Task: estimate the r²SCAN result for CoFe<sub>2</sub>Ta<sub>2</sub>TiAs<sub>3</sub> (#44).
Answer: compression modulus 199 GPa

Task: estimate the r2SCAN+rVV10 result for stannic oxide (SnO<sub>2</sub>) (#61).
Answer: compression modulus 186 GPa
When SnO2 (P42/mnm) is measured, the bulk modulus is 205 GPa.

Task: estimate the r²SCAN result for Ni<sub>4</sub>ScSi (#187).
Answer: compression modulus 181 GPa

Task: estimate the r²SCAN result for Mg<sub>15</sub>PbTe<sub>16</sub> (#115).
Answer: compression modulus 36 GPa

Q: What does r²SCAN give for MgGeP2 (P41212)?
A: The compression modulus is 64 GPa.

Task: estimate the r2SCAN+U result for Cs2NiW3O12 (R32).
Answer: compression modulus 125 GPa

Task: estimate the r2SCAN+rVV10 result for SrLaBiTe (P4/mmm).
Answer: compression modulus 45 GPa

Q: What does PBEsol give for Mg<sub>3</sub>YCa<sub>3</sub>LiSeS<sub>7</sub> (#160)?
A: The compression modulus is 63 GPa.

Q: What does r²SCAN give for Bi<sub>3</sub>SnIn<sub>10</sub>Ni<sub>12</sub> (#160)?
A: The compression modulus is 61 GPa.

Q: What does r²SCAN give for Sn<sub>2</sub>Co<sub>3</sub>Zr<sub>2</sub> (#115)?
A: The compression modulus is 139 GPa.

Task: estimate the r2SCAN+rVV10 result for Al<sub>2</sub>Ca<sub>3</sub>F<sub>12</sub> (#230).
Answer: compression modulus 67 GPa

Task: estimate the r2SCAN+rVV10 result for GaRbSe<sub>3</sub> (#9).
Answer: compression modulus 17 GPa

Task: estimate the r²SCAN result for SnZr<sub>2</sub>Sr<sub>6</sub>O<sub>10</sub>S<sub>2</sub> (#2).
Answer: compression modulus 104 GPa

Task: estimate the r2SCAN+rVV10 result for copper(II) telluride (CuTe) (#156).
Answer: compression modulus 44 GPa

Q: What does r²SCAN give for GaCuBa (#109)?
A: The compression modulus is 42 GPa.

Task: estimate the r²SCAN result for CdLaCsTe<sub>3</sub> (#63).
Answer: compression modulus 17 GPa

Q: What does r²SCAN give for In12Ga4BiP15 (P-4m2)?
A: The compression modulus is 69 GPa.

Task: estimate the r²SCAN result for strontium zinc oxide (SrZnO<sub>2</sub>) (#152).
Answer: compression modulus 102 GPa

Q: What does r²SCAN give for Sn<sub>3</sub>CaO<sub>7</sub> (#2)?
A: The compression modulus is 160 GPa.

Task: estimate the r2SCAN+U result for Ca7Mg2N6 (C2/m).
Answer: compression modulus 82 GPa

Task: estimate the r²SCAN result for Ni<sub>4</sub>Mo<sub>2</sub>Ta<sub>3</sub> (#139).
Answer: compression modulus 241 GPa

Task: estimate the r²SCAN result for Y<sub>2</sub>LaO<sub>4</sub> (#166).
Answer: compression modulus 144 GPa

Q: What does r²SCAN give for Dy2O3 (R-3c)?
A: The compression modulus is 154 GPa.
As measured, Dy2O3 (Ia-3) has a bulk modulus of 144 GPa (powder, sonic resonance).

Q: What does r²SCAN give for TaTi<sub>7</sub>Ni<sub>8</sub>O<sub>24</sub> (#146)?
A: The compression modulus is 198 GPa.

Task: estimate the r2SCAN+U result for AuFeO<sub>3</sub> (#62).
Answer: compression modulus 165 GPa

Q: What does r2SCAN+U give for Ni<sub>8</sub>O<sub>9</sub> (#162)?
A: The compression modulus is 183 GPa.

Task: estimate the r²SCAN result for TiSi<sub>17</sub>N<sub>24</sub> (#6).
Answer: compression modulus 247 GPa

Task: estimate the r²SCAN result for PdZr<sub>8</sub>Mg<sub>6</sub>Sc<sub>8</sub>Ba<sub>2</sub>C<sub>11</sub> (#166).
Answer: compression modulus 70 GPa

Task: estimate the r2SCAN+rVV10 result for Zn<sub>11</sub>Hg<sub>9</sub>Se<sub>16</sub>S<sub>4</sub> (#82).
Answer: compression modulus 62 GPa

Task: estimate the r²SCAN result for YCa<sub>4</sub>O<sub>4</sub>N (#87).
Answer: compression modulus 122 GPa

Task: estimate the r2SCAN+rVV10 result for RbTaNb2O8 (C2/c).
Answer: compression modulus 79 GPa

Q: What does r²SCAN give for tetragonal Al2BeMgBaN4 (I4/m, No. 87)?
A: The compression modulus is 146 GPa.